At the DSH level, Ga incorporated on the Al sublattice ($\mathrm{Ga_{Al}}$) in rhombohedral CdAlAsSe (R3m, #160) (1 out of 7) shows a calculated widest DOS gap near the Fermi level E$_F$ of 1.989 eV and a calculated E$_{gap}$ (HOMO-LUMO) of 1.989 eV. At the mBJ level, Sn incorporated on the Si sublattice ($\mathrm{Sn_{Si}}$) (next to 2 Ge and 2 Si) in monoclinic GeSi$_2$ (P2/m, #10) (1 out of 16) shows a calculated widest DOS gap near the Fermi level E$_F$ of 0.974 eV and a calculated E$_{gap}$ (HOMO-LUMO) of 0.974 eV. At the TASK level, La incorporated on the Ba sublattice ($\mathrm{La_{Ba}}$) in double perovskite barium lutetium tantalate (1 out of 8) shows a calculated widest DOS gap near the Fermi level E$_F$ of 4.604 eV and a calculated E$_{gap}$ (HOMO-LUMO) of 0.000 eV. At the SOGGA11 level, a neutral Zn vacancy (site 3 of 4) in Mg3Zn4S2Se5 (R3m) (42-atom cell) (remark: doubtful: the moment doesn't fit the electron count, so bands are partly filled on this k-mesh) shows a calculated widest DOS gap near the Fermi level E$_F$ of 1.887 eV and a calculated E$_{gap}$ (HOMO-LUMO) of 0.000 eV. According to mBJ, a neutral In antisite on the Al site ($\mathrm{In_{Al}}$) in monoclinic In$_3$AlSb$_4$ (Pm, #6) (cell size N$_{atoms}$ = 32) has a calculated widest DOS gap near the Fermi level E$_F$ of 0.645 eV and a calculated E$_{gap}$ (HOMO-LUMO) of 0.645 eV. At the HSE level, In incorporated on the Pb sublattice ($\mathrm{In_{Pb}}$) (site 1 of 2) in monoclinic Pb$_3$S$_2$Te (C2/c, #15) (1 out of 18) shows a calculated widest DOS gap near the Fermi level E$_F$ of 0.365 eV and a calculated E$_{gap}$ (HOMO-LUMO) of 0.000 eV. At the sX-LDA level, Ge incorporated on the Si sublattice ($\mathrm{Ge_{Si}}$) in tetragonal AgCuZnSiTe$_4$ (I-4, #82) (1 out of 4) shows a calculated widest DOS gap near the Fermi level E$_F$ of 0.507 eV and a calculated E$_{gap}$ (HOMO-LUMO) of 0.507 eV. At the r²SCAN level, B incorporated on the Si sublattice ($\mathrm{B_{Si}}$) in Sr-hardystonite (strontium zinc silicate) (1 out of 8) shows a calculated widest DOS gap near the Fermi level E$_F$ of 3.900 eV and a calculated E$_{gap}$ (HOMO-LUMO) of 0.740 eV. Measurements on undoped Cd5SeTe4 (alloy, F-43m) find a band gap of 1.43 eV (photoluminescence). At the HSE level, I substituting for Te (site 2 of 2) in Cd5SeTe4 (Cm) (1 in 12) shows a calculated widest DOS gap near the Fermi level E$_F$ of 1.288 eV and a calculated E$_{gap}$ (HOMO-LUMO) of 0.000 eV. At the LMBJ level, HgZn3S4 (P-43m) shows a calculated widest DOS gap near the Fermi level E$_F$ of 2.615 eV and a calculated E$_{gap}$ (HOMO-LUMO) of 2.615 eV. Measurements on undoped CuInSe2 (chalcopyrite, I-42d) find a band gap of 1.02 eV (300 K). At the HISS level, Sb substituting for In in chalcopyrite CuInSe2 (I-42d) (10% Sb) shows a calculated widest DOS gap near the Fermi level E$_F$ of 1.145 eV and a calculated E$_{gap}$ (HOMO-LUMO) of 1.145 eV. At the HSE level, monoclinic Ca$_2$Cr$_2$O$_5$ (Cm, #8) (remark: not the ground state) shows a calculated widest DOS gap near the Fermi level E$_F$ of 2.000 eV, a calculated E$_{gap}$ (HOMO-LUMO) of 2.000 eV and a largest single-site spin moment (m$_{max}$) of 2.548 μ_B. In the lab, undoped BiTaO4 (P-1) shows a band gap of 2.77 eV (powder, UV-visible diffuse reflectance). According to HSE12s, As incorporated on the Ta sublattice ($\mathrm{As_{Ta}}$) (site 2 of 2) in beta-bismuth tantalate (with 12.5% arsenic) has a calculated widest DOS gap near the Fermi level E$_F$ of 4.467 eV and a calculated E$_{gap}$ (HOMO-LUMO) of 4.467 eV. In experiments on WO3 (P21/c), the band gap is 2.7 eV (n-type). At the HSE level, Pt substituting for W in WO3 (Pm-3m) (11.1% Pt) shows a calculated widest DOS gap near the Fermi level E$_F$ of 2.361 eV, a calculated E$_{gap}$ (HOMO-LUMO) of 0.000 eV, a net spin magnetic moment per cell of 2 μ_B and a largest single-site spin moment (m$_{max}$) of 0.161 μ_B. At the DD-RSH-CAM+SOC level, Na incorporated on the K sublattice ($\mathrm{Na_{K}}$) in monoclinic K$_2$P$_2$O$_5$F$_2$ (C2/c, #15) (1 out of 8) shows a calculated widest DOS gap near the Fermi level E$_F$ of 10.75 eV and a calculated E$_{gap}$ (HOMO-LUMO) of 10.75 eV. At the GGA-PBEsol level, Sb incorporated on the P sublattice ($\mathrm{Sb_{P}}$) (site 3 of 3) in monoclinic Al$_7$P$_3$As$_4$ (Cm, #8) (with 11.1% antimony) shows a calculated widest DOS gap near the Fermi level E$_F$ of 1.270 eV and a calculated E$_{gap}$ (HOMO-LUMO) of 1.270 eV.